{"compound": "(100)-oriented LaCoGeN surface", "space_group": "P4/nmm", "system": "3.8 Å film", "method": "r²SCAN+rVV10", "DOS within ~0.2 eV of EF [states/eV per atom]": 0.363, "spin polarisation near the Fermi level [%]": -14.27, "highest spin magnetic moment among all atomic sites [Bohr magnetons]": 1.395}
{"compound": "YPd₄Sb₂", "space_group": "P4₂/mnm", "system": "neutral Y on the Sb site (Y_Sb), 28-atom cell, from the pure elements", "method": "PET-OMAD-S (machine-learned potential)", "energy of formation [eV]": 0.45}
{"compound": "LaCrP2O8", "space_group": "P-3", "system": "neutral H interstitial, 36-atom cell", "method": "DFT-r2SCAN", "calculated electronic gap between occupied and empty levels [eV]": 0.301}
{"compound": "(010)-oriented Ti₆CoCu₅ surface", "space_group": "Cmm2", "system": "6.5 Å film", "method": "DFT-HSE06", "remark": "doubtful: it includes the strain energy of another functional's geometry", "E_surf [J/m²]": 1.82}
{"compound": "(110)-oriented chalcopyrite zinc germanium dinitride surface", "system": "9.6 Å film", "method": "DFT-PBEsol", "calculated band gap Eg [eV]": 1.38, "experiment": "bulk ZnGeN2 (Pna21): band gap 3.2 eV"}
{"compound": "(110)-oriented TaV₄Mo₅ surface", "space_group": "P4/mmm", "system": "8.7 Å film", "method": "DFT-HSE06", "remark": "doubtful: it includes the strain energy of another functional's geometry", "E_surf [J/m²]": 2.93}
{"compound": "MoBiO₄", "space_group": "Pnc2", "method": "PET-OMat-S (machine-learned potential)", "min. optical phonon freq. at Γ (imag. as negative) [cm^-1]": 55.48}
{"compound": "(100)-oriented PdAg₄Sn surface", "space_group": "C2/m", "system": "8.6 Å film", "method": "r²SCAN+SOC", "remark": "doubtful: it includes the strain energy of another functional's geometry", "E_surf [J/m²]": 0.91}
{"compound": "Ti2TaMo3", "space_group": "P3m1", "system": "(11-20) surface, 6.8 Å film", "method": "HSEsol", "remark": "doubtful: it includes the strain energy of another functional's geometry", "E_surf [J/m²]": 2.81}
{"compound": "Y₅GeTe₄", "space_group": "I4/m", "method": "DFT-PBEsol", "atomic volume [Å3/atom]": 27.5}
{"compound": "CsScCdCl₆", "space_group": "P312", "system": "neutral Cd on the Cl site (Cd_Cl), 27-atom cell", "method": "r²SCAN+D3(BJ)", "total magnetic moment per cell [Bohr magnetons]": 1, "highest spin magnetic moment among all atomic sites [Bohr magnetons]": 0.183}
{"compound": "Ti₄NiAgAl₆", "space_group": "Imm2", "system": "neutral Al vacancy (V_Al) (site 3 of 6), 24-atom cell, from the pure elements", "method": "DFT-HSE06", "remark": "doubtful: it includes the strain energy of another functional's geometry", "energy of formation [eV]": 2.44}
{"compound": "vanadyl molybdate", "space_group": "Cm", "system": "N incorporated on the O sublattice (N_O) (next to 1 Mo), 1 in 20", "method": "DFT-r2SCAN", "energy of substitution [eV]": 3.09}
{"compound": "CsYSnCl₆", "space_group": "P312", "system": "Se incorporated on the Cl sublattice (Se_Cl), 2.78% Se", "method": "DFT-r2SCAN", "total magnetic moment per cell [Bohr magnetons]": 1, "highest spin magnetic moment among all atomic sites [Bohr magnetons]": 0.251}
{"compound": "MnFe2ZnN", "space_group": "P4/mmm", "system": "Cd substituting for Fe, 1 in 12", "method": "DFT-r2SCAN", "DOS within ~0.4 eV of EF [states/eV per atom]": 0.476, "spin polarisation near the Fermi level [%]": -58.33, "total magnetic moment per cell [Bohr magnetons]": 45.17, "highest spin magnetic moment among all atomic sites [Bohr magnetons]": 3.209}
{"compound": "Hf₂FeIr", "space_group": "P4/mmm", "system": "Zn incorporated on the Fe sublattice (Zn_Fe), 1 in 8", "method": "DFT-PBEsol", "DOS within ~0.4 eV of EF [states/eV per atom]": 0.618, "spin polarisation near the Fermi level [%]": 29.62, "total magnetic moment per cell [Bohr magnetons]": 5.141, "highest spin magnetic moment among all atomic sites [Bohr magnetons]": 1.174}
{"compound": "(112̄0)-oriented nickel monoaluminide surface", "space_group": "P3m1", "system": "5.4 Å film", "method": "DFT-PBEsol", "workfunction [eV]": 4.39, "experiment": "NiAl (Pm-3m): work function 4.8 eV (single crystal, (110) face)"}
{"compound": "LaPtAs", "space_group": "P63/mmc", "system": "neutral B interstitial, 24-atom cell, from the pure elements", "method": "optB88-vdW", "remark": "doubtful: it includes the strain energy of another functional's geometry", "energy of formation [eV]": 2.07}
{"compound": "Ga₂Al₂AsSb₃", "space_group": "Cm", "system": "neutral Sb vacancy (V_Sb) (site 5 of 6), 48-atom cell, from the pure elements", "method": "DFT-HSE06", "remark": "doubtful: it includes the strain energy of another functional's geometry", "energy of formation [eV]": 3.61}
{"compound": "HfSnO₄", "system": "(001) film, about 10 Å thick (on the ordered crystal's own axes), with Se for the outermost O", "method": "HSEsol", "ionization potential [eV]": 6.93}
{"compound": "(112̄0)-oriented BaZn₂Sb₂ surface", "space_group": "P3̄m1", "system": "6.8 Å film", "method": "DFT-r2SCAN", "ionization potential [eV]": 3.61}
{"compound": "InGaGe₂Te₆", "space_group": "P312", "method": "r²SCAN+D3(BJ)", "crystal density [g/cc]": 5.876, "mean nearest-neighbor separation [Å]": 2.612, "lattice parameter along the a axis [Å]": 7.051, "length of lattice vector c [Å]": 7.190, "mean In–neighbor distance (6 nearest neighbors) [Å]": 3.004, "mean Ga–neighbor distance (6 nearest neighbors) [Å]": 2.874}
{"compound": "silver tetraiodomercurate(II)", "space_group": "I4̄2m", "system": "(101) face, 22.6 Å film", "method": "HSE12s", "remark": "doubtful: it includes the strain energy of another functional's geometry", "E_surf [J/m²]": 0.07}
{"compound": "kotulskite (palladium monotelluride)", "space_group": "P6₃/mmc", "system": "Bi incorporated on the Te sublattice (Bi_Te), 1 in 16", "method": "DFT-r2SCAN", "lattice parameter along the a axis [Å]": 4.189, "length of lattice vector c [Å]": 5.733, "average distance from the dopant site to its 6 nearest neighbors [Å]": 2.866, "ΔV_atom/V_atom [%]": 0.228}
{"compound": "(100)-oriented CsO₂Cl surface", "space_group": "Cmcm", "system": "12.9 Å film", "method": "DFT-PBEsol", "ionization potential [eV]": 4.68}
{"compound": "ZrPd₉Au₂", "space_group": "P4/mmm", "system": "Ag incorporated on the Au sublattice (Ag_Au), 1 in 4", "method": "DFT-PBEsol", "DOS within ~0.4 eV of EF [states/eV per atom]": 0.848}
{"compound": "Cu₆AlAg", "space_group": "Cmmm", "method": "DFT-r2SCAN", "crystal density [g/cc]": 8.522, "mean nearest-neighbor separation [Å]": 2.568, "mean Al–neighbor distance (12 nearest neighbors) [Å]": 2.596, "mean Ag–neighbor distance (12 nearest neighbors) [Å]": 2.625}
{"compound": "La₃YNi₈", "space_group": "Cm", "method": "r²SCAN+rVV10", "DOS within ~0.4 eV of EF [states/eV per atom]": 0.605}
{"compound": "AuBi", "system": "(001) film, about 12 Å thick, with Pd for the outermost Au", "method": "HSE12s+SOC", "remark": "doubtful", "DOS within ~0.2 eV of EF [states/eV per atom]": 0.456}
{"compound": "Sn₄Hg₂S₃Te₃", "space_group": "Pm", "method": "DFT-r2SCAN", "median optical excitation energy [eV]": 2.373}
{"compound": "NaRhS₂", "space_group": "R3̄m", "system": "neutral S vacancy (V_S), 28-atom cell", "method": "DFT-r2SCAN", "calculated largest gap near EF [eV]": 0.957, "calculated electronic gap between occupied and empty levels [eV]": 0.957}
{"compound": "B3 aluminium antimonide", "method": "optB88-vdW", "aggregate compressional wave velocity VP [km/s]": 4.608, "shear sound speed (polycrystalline) [km/s]": 2.644, "θD from elastic constants [K]": 279.6, "experiment": "longitudinal speed of sound 4.91 km/s, transverse speed of sound 2.84 km/s, Debye temperature 292 K"}